{"formula": "BaSiH₆", "sg": "Fm3̄m, cubic", "xc": "HSE06+BSE", "binding energy of the lowest Q = 0 exciton [eV]": 1.274, "n at 589 nm including e–h interaction": 1.966}
{"formula": "Nb₉AsO₂₅", "sg": "P4/n, tetragonal", "case": "[110] axis strained uniaxially by +3%", "xc": "r2SCAN+rVV10", "theoretical band gap Eg [eV]": 2.6}
{"formula": "Mn2FePtPd2", "sg": "P4mm", "xc": "PBEsol+DMFT", "remark": "not the ground state", "theoretical band gap Eg [eV]": 0.0}
{"formula": "NiAl₃ (nickel trialuminide)", "sg": "P6₃/mmc, hexagonal", "xc": "TM", "D(E) averaged from about 0.2 eV below to about 0.2 eV above EF [states/eV per atom]": 0.483}
{"formula": "MnIr3O8", "sg": "R-3m", "xc": "rev-vdW-DF2+SOC", "D(E) averaged from about 0.4 eV below to about 0.4 eV above EF [states/eV per atom]": 0.583, "highest spin moment of any atom [Bohr magnetons]": 2.818, "largest orbital moment magnitude on any atom [Bohr magnetons]": 0.052}
{"formula": "Pb₃HgTe₄", "sg": "P4/mmm, tetragonal", "case": "at 2 gigapascals", "xc": "r²SCAN", "R(589 nm) [%]": 59.84, "real part of the complex refractive index at 193 nm": 1.365, "extinction coefficient at 193 nm": 1.333}
{"formula": "V7Mo2", "sg": "C2/m", "case": "+0.75% biaxial strain in the (100) plane", "xc": "PET-MAD-S 1.6 (machine-learned potential)", "elastic strain energy [meV atom⁻¹]": 1.183, "⟨σ∥⟩ (tension positive) [GPa]": 1.833}
{"formula": "C₄H₉Cl₂F₃O₃PSeSb", "sg": "P2₁/c, monoclinic", "case": "at the lattice parameters of C₄H₉Cl₂F₃O₃PSSb", "xc": "HISS+SOC", "conduction-band effective mass [m0]": 1.78}
{"formula": "ScMnO3", "sg": "P21/c", "xc": "MS1", "remark": "not the ground state", "magnetic moment [Bohr magnetons per atom]": 0.8}
{"formula": "BaAl2ZrO6", "sg": "P4/mmm", "xc": "PBEsol", "conduction-band effective mass [m0]": 0.58}
{"formula": "Ti₂NbSb", "sg": "Ama2, orthorhombic", "xc": "PBEsol", "D(E) averaged from about 0.2 eV below to about 0.2 eV above EF [states/eV per atom]": 1.411}
{"formula": "C₇H₃F₂Bi", "sg": "P2₁/m, monoclinic", "xc": "SevenNet-l3i5+D3(BJ) (machine-learned potential)", "formation energy from the elements [eV per atom]": -0.1}
{"formula": "infinite-layer GdNiO₂", "xc": "HISS", "polycrystalline shear wave velocity [km/s]": 2.890, "θD from the mean sound velocity [K]": 421.3}
{"formula": "Ni2CuGa", "sg": "P4/mmm", "xc": "PBEsol", "remark": "without LO-TO splitting", "highest phonon wavenumber at q = 0 (without LO–TO splitting) [1/cm]": 278}
{"formula": "C₂H₄O₂SSe", "sg": "Pc, monoclinic", "case": "at 6 gigapascals", "expt.": "C2H4O2SSe (Pc) at ambient pressure: volume 11.87 Å³/atom (173 K, diffraction)", "xc": "PET-OMat-S+D3(BJ) (machine-learned potential)", "atomic volume [A^3/atom]": 9}
{"formula": "CaMg₂Ag₄", "sg": "I4/mmm, tetragonal", "xc": "WC", "remark": "doubtful", "D(E) averaged from about 0.2 eV below to about 0.2 eV above EF [states/eV per atom]": 0.342}